Simulation summary

compound	space group	case	method	remark	result	observed
ScSn2	I4_1/amd	-	DFT-r2SCAN	-	minimum over directions of the r2SCAN phonon-limited resistivity ρ at 300 K 24.40 μΩ-cm	-
ZrBe2	P6_3/mmc	-	DFT-PBEsol	-	electrical resistivity at 300 K 44.1 μΩ-cm	-
HoPd2Ge2	P4/nmm	-	DFT-r2SCAN	-	calculated density 9.58 g/cc; energy above the convex hull of competing phases 35 meV per atom; total density of states (TDOS) at E_F 0.50 per eV per atom	-
NbS2Cl2	C2/m	-	r²SCAN+rVV10 with independent particles and HSE06's gap, where absorption reaches 1 per μm	0.48 eV above the gap	optical absorption edge taken at α = 1 μm⁻¹ 2.88 eV	-
NiAs-type cobalt monoarsenide	-	-	DFT-r2SCAN	-	cell volume per atom 13.4 Å3/atom	CoAs (Cmcm): volume = 13.43 Å³/atom (diffraction)
Ba2Mn2Sb2O	P6_3/mmc	-	r²SCAN+rVV10	-	largest principal effective mass of holes 5.32 m₀; energy separation between the highest and second-highest valence bands at the VBM k-point 0.09 eV; smallest vertical gap to the next band up among states near the conduction band edge 0.00 eV; smallest energy separation to the next band among states near the valence band maximum 0.00 eV; abs(E_c↑ − E_c↓) 0.00 eV; splitting between the spin-up and spin-down valence band maxima 0.00 eV	-
Mg2Pd	Pnma	wavelength: 633, thickness: 10	DFT-PBE	-	smallest principal value of ħω_p 5.81 eV; 633 nm reflectivity 82 %; localized surface plasmon resonance quality factor −ε_1/ε_2 at 633 nm 2.17; L* 89; a* 2; b* 14	-
CaY5P4	P-3m1	-	DFT-r2SCAN	-	calculated density 3.79 g/cc; energy above the convex hull of competing phases 29 meV per atom; E_coh 5.10 eV atom⁻¹; total density of states (TDOS) at E_F 0.34 per eV per atom	-